CdI2-type silicon disulfide (#164) by HISS+SOC → computed band gap Eg 2.64 eV
dolerophanite (Cu2SO5), nitrogen substitutional on oxygen (site 3 of 4), 1 of 20 replaced by DFT (PBEsol) (remark: doubtful) → substitution energy E_sub 4.17 eV
AgZnGaTe3 (#8) by hybrid DFT (HSE06) → a-axis lattice constant 14.60 Å, unit cell dimension b 4.367 Å, c-axis length 6.323 Å, density 5.715 g cm⁻³, mean nearest-neighbour (NN) spacing 2.650 Å, ∠(a, c) of the conventional cell 115.6 °
Mg4IrCu2 (R-3m) by r2SCAN+SOC → E_f -0.15 eV atom⁻¹
Ir4Ni5 (#139), (110) surface plane, 22.0-Å-thick slab by r2SCAN+rVV10 → computed band gap Eg 0.00 eV
Zr2TiPdNi3As4 (P1), neutral H interstitial, 33-atom cell by rev-vdW-DF2 → computed gap between the highest occupied and lowest unoccupied levels 0.000 eV
LaInAl (#62), neutral aluminum vacancy, 24-atom cell, chemical potentials of the pure elements by DFT (PBEsol) → ΔEf 1.36 eV
ScPoBr (#59), two-dimensional crystal, 1L by DFT (LDA) (remark: doubtful: it includes the strain energy of another functional's geometry) → E_f -1.45 eV atom⁻¹
Pt5Cu (#65), neutral platinum vacancy (site 1 of 3), periodic cell with 36 atoms by DFT (PBEsol) → DOS near EF (about ±0.4 eV) 1.113 states/eV per atom
ThPtAl (#189), (10-10) surface plane, 6.2-Å-thick slab by hybrid DFT (HSE06) (remark: doubtful: it includes the strain energy of another functional's geometry) → γ_surf 1.65 J/m2
ordered HfS0.25Se1.5Te0.25 (#156), neutral hafnium vacancy (site 2 of 4), 36-atom cell, chemical potentials of the pure elements by rVV10 → ΔEf 6.88 eV
TiAuAl (#107), (110) surface plane, 6.2-Å-thick slab by DFT (r2SCAN) → vacuum work function 4.36 eV
PtAgF6 (#148), neutral platinum-on-silver antisite, periodic cell with 32 atoms by SCAN+rVV10 → DOS near EF (about ±0.4 eV) 0.623 states/eV per atom
SbGaO2S (#99) by DFT (PBEsol) → cell volume per atom 15.3 A^3/atom
ordered In0.4Al0.6Sb (#119), (100) surface plane, 6.7-Å-thick slab by MGGAC → valence band maximum below the vacuum level 5.32 eV
SrNbNO2 (#99) by hybrid DFT (HSE06) → computed widest band gap in the vicinity of the Fermi level 3.001 eV, computed gap between the highest occupied and lowest unoccupied levels 3.001 eV [experimental value: SrNbNO2 (perovskite, I4/mcm): band gap 1.8 eV (powder, UV-vis diffuse reflectance spectroscopy)]
HfPdZn4 (#123) by hybrid DFT (HSE06) → DOS near EF (about ±0.4 eV) 0.381 states/eV per atom
Mg2Y2Cu (#72) by r2SCAN-L (remark: doubtful: it includes the strain energy of another functional's geometry) → E_f -0.11 eV atom⁻¹
CaZr5N6 (C2/m), (010) surface, 9.7 Å film by hybrid DFT (HSE06) (remark: doubtful) → DOS near EF (about ±0.2 eV) 0.263 states/eV per atom
CuCdZn2O4 (#156), fluorine substitutional on oxygen (next to 3 Cd and 1 Cu), doped with 25% fluorine by DFT (PBEsol) → DOS near EF (about ±0.4 eV) 0.237 states/eV per atom, cell spin magnetic moment 0.000 μB, max. atomic spin moment ms 0.000 μB
WCr2 (#227), neutral chromium vacancy, periodic cell with 24 atoms by HSEsol → DOS near EF (about ±0.4 eV) 0.673 states/eV per atom
Re3SnS4Te4 (R3m) by r2SCAN+SOC → DOS near EF (about ±0.4 eV) 0.400 states/eV per atom
Ta2NbC3 (#164), (10-10) surface plane, 5.4-Å-thick slab by DFT (PBEsol) → DOS near EF (about ±0.2 eV) 0.407 states/eV per atom
SrScSn (#129), (100) surface plane, 11.9-Å-thick slab by WC → vacuum work function 3.18 eV
Sr2Ir5Ge4 (#69), neutral iridium vacancy (site 1 of 3), 33-atom cell, chemical potentials of the pure elements by DFT (r2SCAN) → ΔEf 1.56 eV
PtSi4P4 (#1) by DFT (PBEsol) → VRH shear modulus G 53.11 GPa, E_VRH 135.3 GPa, isotropic Poisson ratio (VRH) 0.274
Y3Ir (#62), (010) surface plane, 4.6-Å-thick slab by DFT (PBEsol) → DOS near EF (about ±0.2 eV) 0.693 states/eV per atom
K2NiF4-type Ba2ZrO4, scandium substitutional on barium, 1 of 10 replaced by hybrid DFT (HSE06) (remark: doubtful: it includes the strain energy of another functional's geometry) → substitution energy E_sub 1.80 eV
Hf3Ta4NbC8 (#10) by hybrid DFT (HSE06) → DOS near EF (about ±0.4 eV) 0.228 states/eV per atom
ordered GaAs0.8Sb0.2 (#82), zinc substitutional on gallium (next to 4 As), 1 of 20 replaced by DFT (r2SCAN) → computed widest band gap in the vicinity of the Fermi level 0.835 eV, computed gap between the highest occupied and lowest unoccupied levels 0.000 eV
RbScTe2 (#194) by hybrid DFT (HSE06) → cell volume per atom 34.2 A^3/atom
TiCu3AgAl (#38) by RPA@r2SCAN → alloy formation enthalpy from the Cmmm parent compounds TiCu4Al and TiAg4Al 41.85 meV atom⁻¹